Simulation summary

Compound & Symmetry & System & experimental value & Method & Remark & Result \\
\hline
VTaCSe$_2$ & No. 156 & - & - & HSE06+D3(BJ) & - & stiffness matrix element C33 127.6 GPa; stiffness matrix element C44 48.35 GPa; Poisson's ratio (Hill) 0.184 \\
MgTl$_2$SnS$_4$ & No. 121 & - & - & DFT-PBEsol & - & stiffness matrix element C33 93.30 GPa; stiffness matrix element C44 9.66 GPa; Poisson's ratio (Hill) 0.311; aggregate compressional wave velocity V$_P$ 2.971 km s⁻¹; transverse elastic wave velocity in the polycrystal 1.557 km s⁻¹; Debye temperature from elastic constants 178.9 K \\
KLi$_2$AsS$_4$ & No. 121 & - & - & DFT (LDA) & - & stiffness matrix element C33 39.05 GPa; stiffness matrix element C44 17.37 GPa; highest Gamma-point phonon wavenumber of the calculated cell 409.9 cm-1; Poisson's ratio (Hill) 0.278; aggregate compressional wave velocity V$_P$ 4.741 km s⁻¹; transverse elastic wave velocity in the polycrystal 2.627 km s⁻¹ \\
Ti$_2$W$_3$S$_4$Se$_6$ & No. 156 & - & - & r2SCAN+rVV10 & - & stiffness matrix element C33 43.52 GPa; stiffness matrix element C44 15.02 GPa; Poisson's ratio (Hill) 0.213 \\
ZrTa$_3$C$_4$ & No. 139 & - & - & DFT-PBEsol & - & stiffness matrix element C33 708.4 GPa; stiffness matrix element C44 179.8 GPa; Poisson's ratio (Hill) 0.220; aggregate compressional wave velocity V$_P$ 6.976 km s⁻¹; transverse elastic wave velocity in the polycrystal 4.180 km s⁻¹; Debye temperature from elastic constants 613.5 K \\
LaMgAsO & No. 129 & - & - & DFT-PBEsol & - & stiffness matrix element C33 89.40 GPa; stiffness matrix element C44 31.98 GPa; Poisson's ratio (Hill) 0.255; aggregate compressional wave velocity V$_P$ 4.772 km s⁻¹; transverse elastic wave velocity in the polycrystal 2.737 km s⁻¹; Debye temperature from elastic constants 334.5 K \\
MnCr$_7$ & No. 139 & - & - & DFT-PBEsol & doubtful & stiffness matrix element C33 497.0 GPa; stiffness matrix element C44 108.8 GPa; highest spin magnetic moment among all atomic sites 0.656 μ_B; Poisson's ratio (Hill) 0.267; aggregate compressional wave velocity V$_P$ 7.373 km s⁻¹; transverse elastic wave velocity in the polycrystal 4.158 km s⁻¹ \\
RaSnF6 & R-3 & - & - & DFT-PBEsol & - & stiffness matrix element C33 96.84 GPa; stiffness matrix element C44 14.70 GPa; Poisson's ratio (Hill) 0.227; aggregate compressional wave velocity V$_P$ 3.167 km s⁻¹; transverse elastic wave velocity in the polycrystal 1.883 km s⁻¹; Debye temperature from elastic constants 249.2 K \\
CsScCdBr6 & P312 & - & - & DFT-PBEsol & - & stiffness matrix element C33 14.28 GPa; stiffness matrix element C44 5.08 GPa; Poisson's ratio (Hill) 0.340; aggregate compressional wave velocity V$_P$ 2.322 km s⁻¹; transverse elastic wave velocity in the polycrystal 1.143 km s⁻¹; Debye temperature from elastic constants 113.8 K \\
BaLi$_2$AgZn & No. 107 & - & - & hybrid DFT (HSE06) & - & stiffness matrix element C33 29.67 GPa; stiffness matrix element C44 12.68 GPa; Poisson's ratio (Hill) 0.284; aggregate compressional wave velocity V$_P$ 2.908 km s⁻¹; transverse elastic wave velocity in the polycrystal 1.596 km s⁻¹; Debye temperature from elastic constants 178.7 K \\
NbNi$_6$Si & No. 187 & - & - & DFT-PBEsol & - & stiffness matrix element C33 403.5 GPa; stiffness matrix element C44 57.63 GPa; Poisson's ratio (Hill) 0.341; aggregate compressional wave velocity V$_P$ 6.271 km s⁻¹; transverse elastic wave velocity in the polycrystal 3.083 km s⁻¹; Debye temperature from elastic constants 461.1 K \\
SrY$_2$Al$_9$ & No. 166 & - & - & DFT-PBEsol & - & stiffness matrix element C33 143.9 GPa; stiffness matrix element C44 33.31 GPa; Poisson's ratio (Hill) 0.266; aggregate compressional wave velocity V$_P$ 5.993 km s⁻¹; transverse elastic wave velocity in the polycrystal 3.382 km s⁻¹; Debye temperature from elastic constants 413.2 K \\
Ti5MoAu2 & P-4m2 & - & - & DFT-PBEsol & - & stiffness matrix element C33 333.0 GPa; stiffness matrix element C44 68.27 GPa; Poisson's ratio (Hill) 0.292; aggregate compressional wave velocity V$_P$ 5.433 km s⁻¹; transverse elastic wave velocity in the polycrystal 2.945 km s⁻¹; Debye temperature from elastic constants 389.3 K \\
Hf$_2$NbCN$_2$ & No. 107 & - & - & DFT-PBEsol & - & stiffness matrix element C33 608.0 GPa; stiffness matrix element C44 137.7 GPa; unscreened plasma energy averaged over polarisation directions 6.726 eV; basal-plane Drude plasma energy ħω_p 7.793 eV; Drude plasma energy ħω_p along the c axis 3.777 eV; ⟨ρλ⟩ (orientational average) 8.908 10⁻¹⁶ Ω m² \\
otavite (cadmium carbonate) & - & 6 GPa & - & DFT (r2SCAN) & - & stiffness matrix element C33 124.6 GPa; stiffness matrix element C44 44.80 GPa; Poisson's ratio (Hill) 0.368; aggregate compressional wave velocity V$_P$ 5.976 km s⁻¹; transverse elastic wave velocity in the polycrystal 2.730 km s⁻¹; Debye temperature from elastic constants 412.2 K \\
Sn$_4$Ge$_2$SeTe$_5$ & No. 156 & - & - & DFT-PBEsol & - & stiffness matrix element C33 55.59 GPa; stiffness matrix element C44 36.71 GPa; Poisson's ratio (Hill) 0.236; aggregate compressional wave velocity V$_P$ 3.507 km s⁻¹; transverse elastic wave velocity in the polycrystal 2.063 km s⁻¹; Debye temperature from elastic constants 222.6 K \\
YB$_2$C$_2$ & No. 140 & - & YB2C2 (P4/mbm): Debye temperature = 680 K (polycrystal, calorimetric, T^3 term of the heat capacity) & DFT-PBEsol & - & stiffness matrix element C33 224.7 GPa; stiffness matrix element C44 85.01 GPa; Poisson's ratio (Hill) 0.227; aggregate compressional wave velocity V$_P$ 8.839 km s⁻¹; transverse elastic wave velocity in the polycrystal 5.255 km s⁻¹; Debye temperature from elastic constants 804.3 K \\
BaZn$_2$GeAl & No. 107 & - & - & DFT-PBEsol & - & stiffness matrix element C33 94.31 GPa; stiffness matrix element C44 51.43 GPa; unscreened plasma energy averaged over polarisation directions 4.404 eV; basal-plane Drude plasma energy ħω_p 4.662 eV; Drude plasma energy ħω_p along the c axis 3.837 eV; ⟨ρλ⟩ (orientational average) 18.20 10⁻¹⁶ Ω m² \\
PtIrNi2Si2 & P3m1 & - & - & DFT-PBEsol & - & stiffness matrix element C33 163.8 GPa; stiffness matrix element C44 55.57 GPa; unscreened plasma energy averaged over polarisation directions 4.475 eV; basal-plane Drude plasma energy ħω_p 4.708 eV; Drude plasma energy ħω_p along the c axis 3.968 eV; ⟨ρλ⟩ (orientational average) 14.02 10⁻¹⁶ Ω m² \\
InAl$_5$As$_6$ & No. 146 & - & - & DFT (r2SCAN) & - & stiffness matrix element C33 153.8 GPa; stiffness matrix element C44 33.52 GPa; Poisson's ratio (Hill) 0.263; empirically estimated Vickers hardness 6.186 GPa; aggregate compressional wave velocity V$_P$ 5.588 km s⁻¹; transverse elastic wave velocity in the polycrystal 3.167 km s⁻¹ \\
CsNaO & No. 129 & - & - & DFT-PBEsol & - & stiffness matrix element C33 12.91 GPa; stiffness matrix element C44 6.05 GPa; Poisson's ratio (Hill) 0.248; aggregate compressional wave velocity V$_P$ 2.632 km s⁻¹; transverse elastic wave velocity in the polycrystal 1.523 km s⁻¹; Debye temperature from elastic constants 182.2 K \\
TaPd6Zn & P4/mmm & - & - & DFT-PBEsol & - & stiffness matrix element C33 264.6 GPa; stiffness matrix element C44 113.6 GPa; Poisson's ratio (Hill) 0.320; aggregate compressional wave velocity V$_P$ 5.002 km s⁻¹; transverse elastic wave velocity in the polycrystal 2.571 km s⁻¹; Debye temperature from elastic constants 350.9 K \\
ordered CGe$_{3.5}$Si$_{1.5}$ & No. 156 & - & - & DFT-PBEsol & - & stiffness matrix element C33 229.9 GPa; stiffness matrix element C44 49.07 GPa; Poisson's ratio (Hill) 0.268; empirically estimated Vickers hardness 7.364 GPa; aggregate compressional wave velocity V$_P$ 5.727 km s⁻¹; transverse elastic wave velocity in the polycrystal 3.222 km s⁻¹ \\
YCuAu4 & R3m & - & - & DFT-PBEsol & - & stiffness matrix element C33 202.6 GPa; stiffness matrix element C44 38.77 GPa; unscreened plasma energy averaged over polarisation directions 3.337 eV; basal-plane Drude plasma energy ħω_p 3.218 eV; Drude plasma energy ħω_p along the c axis 3.562 eV; ⟨ρλ⟩ (orientational average) 20.34 10⁻¹⁶ Ω m² \\
CaPdZn$_6$ & No. 123 & - & - & hybrid DFT (HSE06) & - & stiffness matrix element C33 73.17 GPa; stiffness matrix element C44 6.49 GPa; Poisson's ratio (Hill) 0.445; aggregate compressional wave velocity V$_P$ 3.407 km s⁻¹; transverse elastic wave velocity in the polycrystal 1.075 km s⁻¹; Debye temperature from elastic constants 136.9 K \\
Na$_2$ZnSnS$_4$ & No. 121 & - & - & DFT-PBEsol & - & stiffness matrix element C33 68.66 GPa; stiffness matrix element C44 2.82 GPa; highest Gamma-point phonon wavenumber of the calculated cell 337.6 cm-1; Poisson's ratio (Hill) 0.408 \\
tetragonal hafnium oxide & - & 2.5 GPa & HfO2 (phase not stated) at ambient pressure: Poisson's ratio = 0.2 & DFT-PBEsol & - & stiffness matrix element C33 366.3 GPa; stiffness matrix element C44 38.51 GPa; Poisson's ratio (Hill) 0.326 \\
EuMn$_2$Bi$_2$ & No. 164 & - & - & HSE12s & not the ground state & stiffness matrix element C33 62.99 GPa; stiffness matrix element C44 24.47 GPa; highest spin magnetic moment among all atomic sites 7.070 μ_B; Poisson's ratio (Hill) 0.245; aggregate compressional wave velocity V$_P$ 3.119 km s⁻¹; transverse elastic wave velocity in the polycrystal 1.811 km s⁻¹ \\
Nb$_6$IrPd & No. 139 & - & - & DFT-PBEsol & - & stiffness matrix element C33 316.0 GPa; stiffness matrix element C44 54.10 GPa; Poisson's ratio (Hill) 0.397; aggregate compressional wave velocity V$_P$ 5.075 km s⁻¹; transverse elastic wave velocity in the polycrystal 2.099 km s⁻¹; Debye temperature from elastic constants 276.5 K \\
Ta2NbRh9 & P-3m1 & - & - & hybrid DFT (HSE06) & - & stiffness matrix element C33 572.4 GPa; stiffness matrix element C44 157.5 GPa; Poisson's ratio (Hill) 0.252; aggregate compressional wave velocity V$_P$ 6.270 km s⁻¹; transverse elastic wave velocity in the polycrystal 3.610 km s⁻¹; Debye temperature from elastic constants 492.4 K \\
Ti$_3$WAl$_2$ & No. 123 & - & - & DFT-PBEsol & - & stiffness matrix element C33 185.3 GPa; stiffness matrix element C44 89.03 GPa; unscreened plasma energy averaged over polarisation directions 2.853 eV; basal-plane Drude plasma energy ħω_p 3.174 eV; Drude plasma energy ħω_p along the c axis 2.067 eV; ⟨ρλ⟩ (orientational average) 17.72 10⁻¹⁶ Ω m² \\
Cu$_3$Ir$_4$Ga$_2$ & No. 164 & - & - & DFT-PBEsol & - & stiffness matrix element C33 403.0 GPa; stiffness matrix element C44 63.64 GPa; Poisson's ratio (Hill) 0.369; aggregate compressional wave velocity V$_P$ 4.671 km s⁻¹; transverse elastic wave velocity in the polycrystal 2.128 km s⁻¹; Debye temperature from elastic constants 303.1 K \\